Sr4TiN4 (P-1)
functional: r²SCAN
r2SCAN Boltzmann-transport lattice thermal conductivity κl along the best-conducting direction at 300 K: 2.99 W/m·K
r2SCAN lattice thermal conductivity for 50 nm grains normalized to the bulk value at 300 K: 62.5 %

half-Heusler HoPtSb
functional: Meep, on r2SCAN+rVV10 with the gap of HSE06
contrast of the reticle's dense line/space pattern: 96.6 %
mask-induced best-focus difference between two pitches: 5.3 nm

BaCd2O3 (Imm2, No. 44)
functional: r²SCAN
total magnetic moment per atom: 0.0 Bohr magnetons per atom

Ba2NdSbO6 (R-3, No. 148)
functional: HSE06
remark: 4f levels left out
calculated electronic band gap: 5.8 eV

MgSiAsP (I212121)
functional: r2SCANh
formation enthalpy: -0.5 eV per atom

Sc2InS4 (C2/m, No. 12)
functional: G₀W₀@r2SCAN (with r2SCAN's spin-orbit coupling added)
calculated direct bandgap Eg,dir (G0W0 with SOC): 1.77 eV
calculated ΔEg (direct minus fundamental, SOC-corrected G0W0): 0.00 eV

Ba2S3 (P21/c, No. 14)
functional: r²SCAN
incompressibility: 34 GPa

CCTO (CaCu3Ti4O12)
functional: r²SCAN
incompressibility: 228 GPa
lab value: bulk modulus 212 GPa (powder, energy-dispersive X-ray diffraction to 46 GPa at room temperature)

Au2S3 (Fdd2, No. 43), (0 1 0) surface plane
functional: r2SCAN+rVV10
surface formation energy: 0.2 J m-2

YBiO4 (P21/c, No. 14)
functional: r²SCAN
formation enthalpy: -2.2 eV per atom

Ca3Pd4Ge4 (Immm, No. 71)
functional: r2SCAN with the coupling to phonons
r2SCAN electronic specific heat coefficient γ, including any spin-orbit correction: 15.59 mJ/(mol K²)

InAl2F9 (P-3c1, No. 165)
functional: DD-RSH-CAM with spin-orbit coupling
calculated electronic band gap: 12.8 eV

wurtzite-derived orthorhombic ZnSnN2 (Pna21, No. 33)
functional: r²SCAN
formation enthalpy: -0.1 eV per atom

Ca2YNbO6 (P21/c, No. 14)
functional: r2SCANh
electronic dielectric constant: 4.07
minimum optical phonon frequency at q = 0: 76 cm-1
top of the phonon spectrum at Γ with the LO–TO correction applied: 783 cm-1

Pd2AgAu (R3m, No. 160)
functional: r²SCAN
incompressibility: 155 GPa

Ag2GeSeS2 (Cc, No. 9)
functional: r²SCAN
V/N: 23 Å3/atom